formula & space group & case & theory & result & measured \\
\hline
Br₃Y₂ & C2/m & - & HSE & theoretical E_gap 1.17 eV & - \\
AlNiZn₂ & Pmma & - & r²SCAN & total magnetic moment per atom 0.00 μ_B/atom & - \\
VSbO4Se & P4/nmm & - & r2SCAN+U+rVV10 & V/N 15.3 Å³/atom & - \\
AlO₆ScSrTi & P2₁ & - & r²SCAN & total magnetic moment per atom 0.00 μ_B/atom & - \\
Fe₃InRh₄ & P4/mmm & - & r²SCAN & E_form -0.29 eV per atom & - \\
ScAu2Al & Fm-3m & (211) surface & r²SCAN & surface formation energy 1.22 J/m2 & - \\
AlCoGa & Cmmm & - & r²SCAN & E_form -0.30 eV per atom & - \\
MnO₂Zn & P3m1 & - & r2SCAN+U & E_form -1.82 eV per atom & - \\
GdRuO4 & Pca21 & (110) surface & r²SCAN & valence band maximum below the vacuum level 5.51 eV & - \\
CuHfO₃ & P6₃cm & - & r2SCAN+U & theoretical min. direct gap 1.07 eV & - \\
Y2CuHfO6 & P21/m & - & r²SCAN & V/N 12.1 Å³/atom & - \\
F₃Fe & I4̄ & - & r2SCAN+U & V/N 16.5 Å³/atom & F3Fe (R-3c): volume 12.98 Å³/atom (diffraction) \\
KFe2S3 & Cmcm & - & r2SCAN+rVV10 & shear modulus 14 GPa; Young's modulus 35 GPa & - \\
B₄Cr₂H₃Li₂O₁₂ & P1 & - & r2SCANh & largest site-resolved magnetic moment 2.36 Bohr magnetons; net magnetization 0.00 T; E(lowest non-FM order) − E(FM) -3 meV per magnetic atom & - \\
ScRuGa2 & Fm-3m & - & r²SCAN & total magnetic moment per atom 0.00 μ_B/atom & - \\
NiMnTi2N4 & P21/m & - & r²SCAN & E_form -1.07 eV per atom & - \\